Calculations on orthorhombic tridymite (SiO$_2$) [C222$_1$, orthorhombic] (+1.5% uniaxial strain along [010]) with Tersoff (force field) yield an atomic volume of 15.7 A^3/atom. When unstrained SiO2 (C2221) is measured, the volume is 15.08 Å³/atom (diffraction). With rev-vdW-DF2, we obtain for Sn$_8$S$_2$Se$_3$Te$_3$ [Pmm2, orthorhombic] (-1% biaxial strain in the (010) plane) a theoretical energy band gap of 0.00 eV. Calculations on AgCo [P3m1, trigonal] with PBEsol yield a cell parameter a of 2.681 Å, a unit cell dimension c of 8.793 Å, a mass density of 10.12 g cm⁻³, an avg. NN distance r$_{NN}$ of 2.524 Å, a distance from silver to the closest atom in its first coordination shell of 2.681 Å and a maximum first-shell Ag–neighbour separation r$_{max}$ of 2.931 Å. Calculations on MgCd2Te3 [P3m1] (+2% biaxial strain in the (0001) plane, other dimensions held) with mBJ yield a theoretical energy band gap of 2.00 eV. With GFN1-xTB (tight binding), we obtain for SnSi$_2$Ge$_3$ [Imm2, orthorhombic] (-3% uniaxial strain along [010], other dimensions held) a lowest zone-center optical phonon frequency (negative if imaginary) of 45.17 cm-1. With GFN1-xTB (tight binding), we obtain for Ti5C2N3 [C2/m] a Hill shear modulus of 121.9 GPa, an E$_{Hill}$ of 314.3 GPa, a Hill-averaged Poisson ratio of 0.290, a speed of sound (longitudinal, polycrystalline) of 8.767 km s⁻¹, a transverse wave speed c$_T$ in a polycrystalline solid of 4.771 km s⁻¹ and a Debye temperature from elastic wave velocities of 748.9 K. As measured, Ti5C2N3 (alloy, Fm-3m) has a Poisson's ratio of 0.212 (298 K, sound velocity). As measured, TiC0.40N0.60 (rocksalt (B1), Fm-3m) has a shear modulus of 200 GPa (ceramic, 300 K, surface Brillouin scattering) and a Young's modulus of 473 GPa (ceramic, 296 K, surface Brillouin scattering). Calculations on SnZnMgSe$_4$ [C2/m, monoclinic] with PBE yield a cell parameter a of 13.24 Å, a unit-cell parameter b of 7.861 Å, a unit cell dimension c of 6.862 Å, a mass density of 4.941 g cm⁻³, an avg. NN distance r$_{NN}$ of 2.550 Å and a β (conventional cell) of 99.34 degrees. With PBE+D3(BJ), we obtain for SbNbN$_2$Cl$_2$ [R3m, rhombohedral] (+2.25% shear strain between [1-100] and [0001]) an avg. NN distance r$_{NN}$ of 2.308 Å, a distance from niobium to the closest atom in its first coordination shell of 2.018 Å and a maximum first-shell Nb–neighbour separation r$_{max}$ of 2.082 Å. Calculations on TiWHf$_2$O$_8$ [C2/m, monoclinic] (+0.8% biaxial strain in the (010) plane) with LDA (remark: doubtful) yield a DOS within ~0.4 eV of E$_F$ of 0.523 states/eV per atom. With GFN1-xTB (tight binding), we obtain for AlInPAs [P3m1, trigonal] (+4.5% uniaxial strain along [11-20], other dimensions held) (remark: without LO-TO splitting) a highest optical phonon frequency at Γ of 351 cm-1. Calculations on AsTaO$_4$ [Cmmm, orthorhombic] (started as P-1) with SCAN yield a theoretical energy band gap of 1.13 eV. With PBEsol, we obtain for CrTaC$_2$ [P4/mmm, tetragonal] (at 5 GPa) a net spin moment of 0.45 μ_B/atom. With PET-MAD-S 1.6 (machine-learned potential), we obtain for GaIn$_3$Te$_4$ [I422, tetragonal] (+1.5% biaxial strain in the (001) plane) an elastic strain energy of 1.763 meV/atom and a mean biaxial stress (tension positive) of 0.580 GPa. Calculations on AlScO$_3$ [R3m, rhombohedral] with MACE-MPA-0 (machine-learned potential) yield a lowest zone-center optical phonon frequency (negative if imaginary) of 192.1 cm-1. With rev-vdW-DF2, we obtain for Sn$_2$Sb$_2$Te$_5$ [R3m, rhombohedral] (-1% biaxial strain in the (0001) plane) an atomic volume of 33.0 A^3/atom. With PBEsol, we obtain for WC-type TaN (-1.2% biaxial strain in the (0001) plane) a density of states at the Fermi level of 0.032 states/eV per atom, an elastic strain energy of 8.157 meV/atom and a mean biaxial stress (tension positive) of -10.46 GPa. Calculations on Cd$_2$AsCl [P3m1, trigonal] (+2.4% biaxial strain in the (0001) plane) with B3PW91 (remark: doubtful: the run may have ended in a false, metastable or unconverged electronic or spin state) yield a theoretical energy band gap of 0.47 eV. With HSE06@PBE, we obtain for a sheet of BiSnSbTe$_4$ a theoretical E$_g$^dir of 1.048 eV. With PBEsol, we obtain for SrBr2 [Fm-3m] (on the lattice of SrCl2) a Hill-averaged Poisson ratio of 0.391, a speed of sound (longitudinal, polycrystalline) of 4.130 km s⁻¹, a transverse wave speed c$_T$ in a polycrystalline solid of 1.749 km s⁻¹ and a Debye temperature from elastic wave velocities of 195.0 K. Calculations on spinel Ge$_3$N$_4$ (+2% uniaxial strain along [110], other dimensions held) with HSE06 yield a theoretical energy band gap of 2.76 eV. Calculations on pyrochlore Mn$_2$Y$_2$O$_7$ (spins ferromagnetic) with PBEsol yield an E$_{form}$ of -2.72 eV atom⁻¹. With PET-OMat-S (machine-learned potential), we obtain for YNaF$_4$ [R-3m, rhombohedral] an atomic volume of 14.4 A^3/atom. With PBE, we obtain for BiRh$_2$Zr$_2$Sb [R3m, rhombohedral] (+1% uniaxial strain along [0001]) a strain averaged over the two transverse directions of -0.301 %. Calculations on TiHfSrBaO$_6$ [Pmmm, orthorhombic] with MACE-MPA-0+D3(BJ) (machine-learned potential) yield an E$_{form}$ of -3.47 eV atom⁻¹.